DFT results

Formula	Symmetry	System	experiment	Method	Remark	Result
CaLa2IrO6	C2/c	-	-	r2SCAN	-	net magnetic moment 0.00 μB per atom
CuCdSi$_{3}$As$_{5}$	C2	-	-	r2SCAN+rVV10	-	density 4.86 g/cm³; energy above competing phases 58 meV/atom; cohesive energy 3.60 eV/atom; states at Fermi level 0.01 per eV per atom
VCu$_{3}$P$_{2}$	C2/m	-	-	r2SCAN+rVV10	-	volume 12.5 Å³ per atom
AgCuFe$_{2}$Te$_{4}$(100) surface	I$\bar{4}$	-	-	r2SCAN+rVV10	-	surface energy 0.47 J/m²
V2OCl4	Pnna	-	-	r2SCAN+U+rVV10	-	volume 20.6 Å³ per atom
MnCoP	Pnma	double counting: fixed, bands: r2scan, kelvin: 600	-	r2SCAN+DMFT at 600 K with a fixed double counting, paramagnetic	-	paramagnet's gap by DMFT 0.0 eV; lasting local moment by DMFT 2.43 μB; instantaneous local moment by DMFT 2.91 μB
Mn3Be	I4/mmm	-	-	r2SCAN	-	volume 12.0 Å³ per atom
ZrSnSe3	Pnma	-	band gap = 1.07 eV (orthorhombic needle-like phase, powder, diffuse reflectance)	G0W0 with spin-orbit coupling	-	theoretical band gap 1.56 eV
Ti$_{2}$MnFeRuCu	P4mm	-	-	r2SCAN	the magnetic order is undecided	largest atomic moment 3.71 μB; magnetisation 0.08 T; size of the spin polarisation at Fermi level 18 %; lead of parallel spins over the best other order -161 meV per magnetic atom
Ni$_{3}$Mo$_{8}$N$_{12}$	C2/m	-	-	r2SCAN+DMFT at 600 K with a fixed double counting, paramagnetic	-	paramagnet's gap by DMFT 0.0 eV; mass enhancement by DMFT 1.30; electronic heat capacity coefficient γ by DMFT, per formula unit 26.0 mJ/(mol K²); largest instantaneous local moment along one axis by DMFT 1.71 μB; paramagnet's largest lasting local moment along one axis by DMFT 0.22 μB
Y$_{2}$Ni$_{2}$O$_{5}$	P2$_{1}$/m	-	-	r2SCAN+U	-	formation energy -2.68 eV per atom
ScIn$_{3}$Se$_{6}$	Pmm2	-	-	r2SCAN+rVV10	-	net magnetic moment 0.00 μB per atom
Li5Cd4Al2VS12	P2	-	-	HSE06	-	theoretical band gap 1.68 eV
tungsten(VI) oxide	P31c	-	WO3 (P21/c): density = 7.16 g/cm³ (specific gravity), cohesive energy = 2439.8 kJ/mol (standard enthalpy of atomisation at 298 K)	r2SCAN+rVV10	-	density 6.58 g/cm³; energy above competing phases 24 meV/atom; cohesive energy 6.52 eV/atom
NaPdZn	P4$_{1}$22	-	-	r2SCAN	-	net magnetic moment 0.00 μB per atom
manganese disulfide	Pnnm	no spin	MnS2 (Pa-3): volume = 18.76 Å³/atom (diffraction)	r2SCAN+rVV10	-	volume 13.6 Å³ per atom
Fe6Ge2Si	P-62m	-	-	r2SCAN	-	density 7.72 g/cm³; energy above competing phases 53 meV/atom; cohesive energy 4.57 eV/atom; states at Fermi level 0.33 per eV per atom
YRuVO$_{6}$	Pmna	-	-	r2SCAN	-	density 5.09 g/cm³; energy above competing phases 80 meV/atom; cohesive energy 6.08 eV/atom
CoS2	P63/mmc	-	CoS2 (cattierite, Pa-3): density = 4.8 g/cm³	r2SCAN	-	density 4.40 g/cm³; energy above competing phases 109 meV/atom; cohesive energy 3.90 eV/atom; states at Fermi level 0.22 per eV per atom
WAsO$_{4}$	P$\bar{1}$	-	-	r2SCAN+rVV10	-	density 6.12 g/cm³; energy above competing phases 42 meV/atom; cohesive energy 5.68 eV/atom; states at Fermi level 0.05 per eV per atom
MnHfN$_{2}$	Pna2$_{1}$	-	-	r2SCAN	-	formation energy -1.26 eV per atom
MgZrAs$_{2}$Se$_{6}$	P$\bar{1}$	-	-	r2SCAN+rVV10	-	theoretical band gap 1.14 eV
Bi4Fe2O9	P1	-	-	r2SCAN+rVV10	-	net magnetic moment 0.00 μB per atom
TiAuP	Pm	-	-	PET-MAD, harmonic, on a structure that the potential relaxed and DFT didn't	-	lowest optical phonon at Γ (negative if imaginary) by a learned potential 12 cm⁻¹; highest phonon at Γ without the LO shift by a learned potential 444 cm⁻¹; lowest phonon among the waves that double the cell (negative if imaginary) by a learned potential 6 cm⁻¹; most imaginary phonon (negative, or 0 if there is none) by a learned potential 0 cm⁻¹; top of the phonon spectrum by a learned potential 444 cm⁻¹; mean phonon frequency by a learned potential 204 cm⁻¹